Calculated properties

| compound | symmetry | method | volume [Å³/atom] | lab value |
|---|---|---|---|---|
| BaAl(BO3)F2 (barium aluminum borate difluoride) | P-62c | r2SCAN | 12.1 | BaAl(BO3)F2 (P63/m): volume 12.12 Å³/atom (diffraction) |